Crystal	Space group	Case	Theory	Theoretical band gap [eV]	experiment
YSiGeTaO8	I-4m2	-	SCAN	3.9	-
InAlP$_2$	No. 115	-	GW (G₀W₀@PBE)	2.2	In0.5Al0.5P (zincblende random alloy, F-43m): smallest direct gap 2.6 eV (film, low-temperature optical absorption)
In$_2$GaAl$_2$P$_5$	No. 8	(100) biaxial strain, ε = +1.5%	optB88-vdW	1.6	-
ReC$_2$	No. 194	-	SCAN	0.0	-
RbLiTa$_2$O$_6$	No. 155	-	HSE06@PBE	4.1	-
SnSi$_7$	No. 8	-	hybrid DFT (HSE06)	0.8	-
NbTi$_3$Si$_3$Ge	No. 6	+3% [010]/[001] shear strain	DFT-PBEsol	0.0	-
Lu	No. 194	(0001) biaxial strain, ε = +2%	optB88-vdW	0.0	unstrained Lu (P63/mmc): band gap 0 eV (a metal, no gap)
GeCr$_2$SiTe$_6$	No. 146	-	DFT (LDA)	0.3	-
Mg$_3$Se$_2$Te	No. 156	(0001) biaxial strain, ε = -0.75%	hybrid DFT (HSE06)	2.5	-
TiSi$_3$O$_8$	No. 115	under 6 GPa pressure	DFT-PBE	4.5	-
Na$_2$O	No. 224	-	PBE0	2.5	-
ScGaSe2Te	R3m	-	r2SCAN+D3(BJ)	0.0	-
SnO	-	2D form, uniaxial strain of +2% in the sheet plane, transverse to the shortest primitive vector	HSE06@PBE	3.3	-
K2NiF4-type Sr$_2$SnO$_4$	No. 139	-	r2SCANh	4.4	Sr2SnO4 (Cmce): optical gap 4.6 eV (roughly, at an unstated temperature, by optical absorption)
HgPbS2	P-6m2	-	hybrid DFT (HSE06)	0.0	-